Computed values

β-Si3N4 (space group P6_3/m), +1.2% biaxial strain parallel to (0001)
functional: non-SCC DFTB (tight binding)
strain energy per atom: 5.707 meV atom⁻¹
direction-averaged in-plane stress σip (positive for tension): 7.152 GPa

AuCuIn8 (space group C222), -1.5% biaxial strain parallel to (001)
functional: PET-OMat-S (machine-learned potential)
strain energy per atom: 1.947 meV atom⁻¹
direction-averaged in-plane stress σip (positive for tension): -0.819 GPa

GaAlO3 (space group R32)
functional: DFT-PBE
average volume per atom: 9.4 Å³ per atom

inverse spinel MgGa2O4 (space group Imma)
functional: DFT-PBE
calculated lowest direct band-gap energy E_dir: 2.429 eV

Pb2AsTaO6 (space group Amm2)
functional: DFT-PBEsol
crystal density: 8.725 g/cc
average nearest-neighbor distance: 1.957 Å
a-axis lattice constant: 8.145 Å
length of lattice vector b: 5.775 Å
⟨d⟩ from the As site to its 6 NNs: 2.160 Å

Sr2CaO3 (space group P-3m1), +1.2% biaxial strain parallel to (0001)
functional: rigid-ion Morse (force field)
strain energy per atom: 1.880 meV atom⁻¹
direction-averaged in-plane stress σip (positive for tension): 1.549 GPa

Sc3TiAl2O9 (space group P4/mmm)
functional: vdW-DF-C09
formation energy from the elements: -3.16 eV atom⁻¹

NaAgCl2 (space group R-3m)
functional: DFT (LDA)
calculated Eg: 2.22 eV

Ta3WSi2 (space group C2), +2.4% shear strain between [001] and [010]
functional: DFT-r2SCAN
D(E) averaged from about 0.4 eV below to about 0.4 eV above EF: 0.572 states/eV per atom
strain energy per atom: 3.582 meV atom⁻¹
shear stress σs: 3.063 GPa

hcp Cu (space group P63/mmc)
functional: DFT (LDA)
average volume per atom: 11.0 Å³ per atom
experiment: Cu (Fm-3m): volume 11.81 Å³/atom (diffraction)

Ag4SrSe2I2 (space group P4/mmm)
functional: PET-OMat-S (machine-learned potential)
formation energy from the elements: -0.59 eV atom⁻¹

TaNiAl2 (space group I4/mmm), under an applied pressure of 6 GPa
functional: optB88-vdW
D(E) averaged from about 0.2 eV below to about 0.2 eV above EF: 0.809 states/eV per atom
average electron speed at the Fermi level: 2.697 10⁵ m/s